Simulation summary

With HSEsol, we obtain for Sr2CaNBi in P4/mmm a directional harmonic mean hole mass ⟨1/mh*⟩⁻¹ of 0.158 m_e.

With hybrid DFT (HSE06), we obtain for In4NAs3 in Pmm2 a density of electronic states g(E) within roughly 0.2 eV on either side of the Fermi level of 0.018 states/eV per atom.

In the lab, WO3 (P21/c) shows a density of 7.16 g/cm³ (crystalline, approximate). Calculations on tungstia in P6322 with DFT (r2SCAN) yield a crystallographic density Dx of 8.093 g/cm3, an average distance from each atom to its closest neighbor of 1.914 Å, a cell parameter a of 4.926 Å, a length of lattice vector c of 4.527 Å and a mean W-site bond distance (CN = 6) of 1.914 Å.

Calculations on Ag3 F7 Ti1 in R3m with hybrid DFT (HSE06) yield an optical absorption threshold at 10 per micron of 4.111 eV, a reflectivity at 589 nm of 8.216 %, an optical constant n at 589 nm of 1.804, an imaginary refractive index (589 nm) of 0.000, an optical constant n at 193 nm of 1.720 and an imaginary refractive index (193 nm) of 0.475.

Calculations on Ag1 Au1 In8 in C222 with DFT (r2SCAN) yield an E_form of -0.09 eV atom⁻¹.

Calculations on Ir1 Zn7 in Fm-3m with SevenNet-l3i5 (machine-learned potential) yield a volume per atom of 14.6 Å³ per atom.

With EAM (force field), we obtain for Co1 Cu5 Pt1 in Cm ((001) in-plane biaxial strain of +2%) a volume per atom of 12.0 Å³ per atom.

Calculations on Hf1 Mg1 Rh4 Zn2 in P4/mmm with LAK yield a density of electronic states g(E) within roughly 0.2 eV on either side of the Fermi level of 0.313 states/eV per atom.

With MEAM (force field), we obtain for Ni8 W1 in I4/mmm (-2.4% [100] uniaxial strain) a strain energy Es of 6.019 meV atom⁻¹ and a tension-positive uniaxial stress of -7.465 GPa.

Calculations on Mg2 Pd9 Sc1 in R-3m (at p = 8 GPa) with SOGGA11 yield a density of electronic states g(E) within roughly 0.4 eV on either side of the Fermi level of 0.614 states/eV per atom.

Calculations on GaVO4 in Pnc2 with DFT-PBEsol (remark: doubtful) yield a directional harmonic mean hole mass ⟨1/mh*⟩⁻¹ of 2.455 m_e.

As measured, CdGa2Te4 (I-4) has a refractive index of 3 (spectroscopic ellipsometry). With DFT (r2SCAN), we obtain for CdGa2Te4 in P-42m an optical absorption threshold at 10 per micron of 2.154 eV, a reflectivity at 589 nm of 30.99 %, an optical constant n at 589 nm of 3.452, an imaginary refractive index (589 nm) of 0.434, an optical constant n at 193 nm of 1.442 and an imaginary refractive index (193 nm) of 2.285.

Calculations on As1 In4 N2 Sb1 in P-4m2 (+0.5% [100] uniaxial strain) with optB88-vdW yield a density of electronic states g(E) within roughly 0.2 eV on either side of the Fermi level of 0.251 states/eV per atom.

In experiments on Au4 V1 (Ni4Mo type, I4/m), the saturation moment per atom is 0.184 μB. Calculations on Au4 V1 in C2/m with v2-sregTM yield a net magnetic moment μ of 0.00 μ_B/atom.

Calculations on B4 V3 in Immm (-1.5% [001] uniaxial strain) with optB88-vdW yield a density of electronic states g(E) within roughly 0.2 eV on either side of the Fermi level of 0.419 states/eV per atom.

Calculations on Ag4 In1 Sb1 Sn2 in I4/mmm with hybrid DFT (HSE06) yield an E_form of 0.22 eV atom⁻¹.

Calculations on Hg2 Mg2 S3 Se1 in R3m with DFT-PBEsol yield a CBM effective mass of 0.07 m_e.

Calculations on C10H8Cl2F2N2Pt in P-1 with HSE06+D3(BJ) yield a CBM effective mass of 3.14 m_e.

With BEEF-vdW, we obtain for Fe6TlSn in P4/mmm (spins ferromagnetic) a net magnetic moment μ of 1.66 μ_B/atom.

With DFT (r2SCAN), we obtain for F6 Ge1 Mn1 in P-1 a GH of 25.97 GPa, a modulus of elasticity (Hill average) of 57.27 GPa, a maximum phonon frequency at Γ (simulation cell) of 638.7 cm-1, a highest spin magnetic moment among all atomic sites of 4.449 μ_B, a ν_VRH of 0.103 and a polycrystalline longitudinal elastic wave velocity vl of 3.859 km s⁻¹.

With PET-MAD-S 1.6 (machine-learned potential), we obtain for F5 Fr2 Pd1 in P4/mmm ((001) in-plane biaxial strain of +1%) a strain energy Es of 0.634 meV atom⁻¹ and a mean in-plane stress σ∥ (positive = tensile) of 0.472 GPa.

Calculations on Se2 Te4 Ti2 Zr1 in P3m1 with r²SCAN+SOC yield a calculated electronic band gap of 0.00 eV.

With BLYP, we obtain for Au1 Nb4 in Fmmm a density of electronic states g(E) within roughly 0.2 eV on either side of the Fermi level of 0.890 states/eV per atom.

With MACE-MPA-0 (machine-learned potential), we obtain for Co2 Cu2 Ru3 in C2/m (remark: without LO-TO splitting) a top zone-centre optical mode of 215 cm-1.

With DFT (r2SCAN), we obtain for zinc metatitanate in R32 a configurational energy relative to the ordered R-3 structure containing 25% unlike pairs of 47.78 meV atom⁻¹.

Calculations on Sr3In2SnGe in Imm2 with PET-OMat-S (machine-learned potential) yield an incompressibility of 35 GPa.

With DFT-PBEsol, we obtain for GaAl3P2Sb2 in Cm (+1% biaxial strain in the (001) plane) (remark: doubtful: the gap is so narrow that the bands may be inverted) a directional harmonic mean hole mass ⟨1/mh*⟩⁻¹ of 0.183 m_e.

Calculations on Ca5 Ga4 Ge1 in P4/mmm with PET-OMat-S (machine-learned potential) (remark: doubtful: it relaxed to a cell whose proportions differ from the given one's by over 8%) yield an E_form of -0.44 eV atom⁻¹.

Calculations on V5ReRu4 in P4/mmm with DFT-PBEsol (remark: without LO-TO splitting) yield a top zone-centre optical mode of 288 cm-1.

Calculations on C4H20Cl6Ir2O6 in P-1 (+0.8% biaxial strain in the (001) plane) with rVV10 yield a volume per atom of 11.2 Å³ per atom.

Calculations on Ca2RuAg3O6 in C2/m with MACE-MPA-0 (machine-learned potential) yield a GH of 28.91 GPa, a modulus of elasticity (Hill average) of 77.92 GPa, a ν_VRH of 0.348, a polycrystalline longitudinal elastic wave velocity vl of 4.780 km s⁻¹, a S-wave velocity of the polycrystalline material of 2.310 km s⁻¹ and a Debye temperature (elastic) of 311.1 K.

Calculations on Nb1 S3 Se5 W3 in P3m1 ((0001) in-plane biaxial strain of +1%) with rev-vdW-DF2 yield a density of electronic states g(E) within roughly 0.4 eV on either side of the Fermi level of 0.262 states/eV per atom, a strain energy Es of 2.634 meV atom⁻¹ and a mean in-plane stress σ∥ (positive = tensile) of 2.279 GPa.